Calculated properties

[PBEsol] W2Ag in I4/mmm: near-Fermi-level density of states (DOS, window half-width ≈ 0.2 eV) = 0.603 states/eV per atom, ħω_p (directional average) = 6.841 eV, unscreened plasma energy in the basal plane = 7.623 eV, bare c-axis plasma frequency ωp,c = 4.915 eV, ρ × λ (directional average) = 7.938 10⁻¹⁶ Ω m², bulk resistivity × MFP, basal plane = 6.734 10⁻¹⁶ Ω m²
[PBE] BaSn in No. 63: atomic volume = 40.8 Å³ per atom [experiment: volume = 38.53 Å³/atom (diffraction)]
[PBEsol] ZnSiN2 in No. 156, (10-10)-plane biaxial strain: +2%: bulk modulus K = 157 GPa
[PBEsol] ceria (CeO2) in Fm-3m, at 4 GPa: lowest zone-center optical phonon frequency (negative if imaginary) = 295.9 cm⁻¹, mean clamped-ion dielectric constant = 7.744, static refractive index n(0) averaged over directions = 2.783, linear birefringence (e-ray index minus o-ray index) = 0.000 [experiment: CeO2 (Fm-3m) at ambient pressure: electronic permittivity = 5.31 (single crystal, transmissivity and reflectivity), refractive index = 2.42 (at 589 nm)]
[RPBE] ordered Sc0.5Al0.5N in No. 129, (001)-plane biaxial strain: +2.4%: elastic strain energy = 11.36 meV per atom, direction-averaged in-plane stress σip (positive for tension) = 7.094 GPa
[PBEsol] Pb2CdSTe2 in No. 164: heat of formation = -0.39 eV atom⁻¹
[r2SCAN] ZrSiC2 in No. 156, (0001)-plane biaxial strain: -4.5%: atomic volume = 12.7 Å³ per atom
[r2SCAN] fcc Ca: near-Fermi-level density of states (DOS, window half-width ≈ 0.2 eV) = 1.176 states/eV per atom, average electron speed at the Fermi level = 4.596 10⁵ m/s, ħω_p (directional average) = 4.624 eV, ρ × λ (directional average) = 12.81 10⁻¹⁶ Ω m²